When SrSn₂Se₃ [Immm] is calculated with r²SCAN, the formation energy is -1.04 eV per atom.

We ran MACE-MPA-0 (machine-learned potential) on Au₆Si₂O₇ [C2/m] and found that its lowest optical phonon at the zone centre (negative if imaginary) is -26.60 cm⁻¹.

We ran MS2 on AlVO4 [I41/amd] and found that its volume is 11.0 Å³ per atom.

When SrGeZnSb₂ [Cmc2₁] is calculated with r²SCAN, the density of states within about 0.2 eV of the Fermi level is 0.079 states/eV per atom.

We ran SevenNet-0 (machine-learned potential) on Hf₁₅Co [Cmmm] and found that its formation energy is 0.02 eV per atom.

We ran PET-OMat-S (machine-learned potential) on Mn5Fe2Pd7 [P4/mmm] (remark: not the ground state) and found that its volume is 14.9 Å³ per atom.

We ran HSE06 on Rb₂AgBr₇ [I4/mmm] and found that its mean electron effective mass is 0.32 electron masses.

When CuAu-ordered InGaP2 [P-4m2] is calculated with PBEsol, the volume is 22.6 Å³ per atom.

We ran rev-vdW-DF2 on vanadium ditelluride [P6₃mc] (at 1 GPa) and found that its volume is 24.4 Å³ per atom. Experimentally, VTe2 (C2/m) at ambient pressure has a volume of 24.47 Å³/atom (diffraction).

When KHgSe [C2/m] is calculated with PBEsol+D3(BJ), the computed band gap is 0.70 eV.

We ran MS-PBEl on Ta₄Pt₅ [I4/mmm] (in the Ta₄Co₅ lattice) and found that its density of states within about 0.2 eV of the Fermi level is 0.778 states/eV per atom.

When KCuH₃ [I4/mmm] is calculated with PBEsol, the formation energy is -0.05 eV per atom.

When Ta2Ir5RuGe4 [I4/mmm] (+2.4% biaxial strain in the (001) plane) is calculated with LDA, the density of states within about 0.4 eV of the Fermi level is 0.630 states/eV per atom.

When YRh₂B₂C [I4/mmm] is calculated with r²SCAN, the lowest optical phonon at the zone centre (negative if imaginary) is 105.2 cm⁻¹.

We ran HSE06 on MnFeF6 [R-3] (on the lattice of MnNiF6) and found that its net magnetic moment is 0.88 μB per atom.

We ran r²SCAN on A15 Zr3Au [Pm-3n] (-3% biaxial strain in the (110) plane) and found that its computed band gap is 0.00 eV. Measurements on unstrained Zr3Au (Pm-3n) find a band gap of 0 eV (a metal, no gap).

When SrPtBr₆ [R3̄m] is calculated with r2SCAN+D3(BJ), the volume is 33.2 Å³ per atom.

When PbH₃Br [Cmc2₁] is calculated with DD-r2SCANH, the computed smallest direct gap is 5.564 eV.

We ran PBEsol on CoFe₃Ni₄ [P4/mmm] (strained +3% in shear between [100] and [001]) and found that its computed band gap is 0.00 eV.

We ran PBEsol on IrCo₄Ag₃ [P3m1] and found that its net magnetic moment is 0.87 μB per atom.

When Na2PuCl6 [C2/m] is calculated with HSE06, the volume is 32.1 Å³ per atom.

When Ba2TiSnO6 [Fm-3m] (-2.25% biaxial strain in the (001) plane) is calculated with PBEsol, the volume is 12.9 Å³ per atom.

When InAl₅N₆ [P3m1] (ε_biax = -3% in the (0001) plane) is calculated with PET-MAD-S 1.6 (machine-learned potential), the volume is 10.7 Å³ per atom.

When Hf₂PtS₂Se₄ [Cm] (+1% uniaxial deformation along [001]) is calculated with GW (G₀W₀@PBEsol), the computed band gap is 1.49 eV.

When Zr₃Fe₂Cu [Cmmm] is calculated with EAM (force field), the shear modulus (Hill average) is 51.95 GPa, the Young's modulus (Hill average) is 138.1 GPa, the Poisson's ratio (Hill average) is 0.329, the longitudinal speed of sound in a polycrystal is 5.095 km/s, the transverse speed of sound in a polycrystal is 2.572 km/s and the elastic Debye temperature is 342.0 K.

We ran PET-OMat-S (machine-learned potential) on Al₅PtPd₂ [I4/mmm] and found that its bulk modulus is 130 GPa.

We ran r²SCAN on Cs₂Cu₂SnTe₄ [C222] and found that its formation energy is -0.58 eV per atom.

We ran LAK on ScPdSn [P-62m] (-2% uniaxial strain along [0001]) and found that its density of states within about 0.2 eV of the Fermi level is 0.322 states/eV per atom.

When K2UO4 [Cmmm] is calculated with r2SCAN+D4, the mean electronic relative permittivity is 2.785 and the long-wavelength refractive index (mean over directions) is 1.669.

We ran LDA on C₆H₄Br₂S [P2₁/c] (at 1.5 GPa) and found that its computed smallest direct gap is 2.554 eV.

We ran PBEsol on Sn₅Zn₂Se₃Te₄ [Imm2] and found that its density of states within about 0.4 eV of the Fermi level is 0.238 states/eV per atom.

When C₁₄H₁₈Br₂At₂N₂ [P1̄] is calculated with PBEsol (remark: doubtful: the cell isn't fully relaxed), the mean electron effective mass is 3.54 electron masses.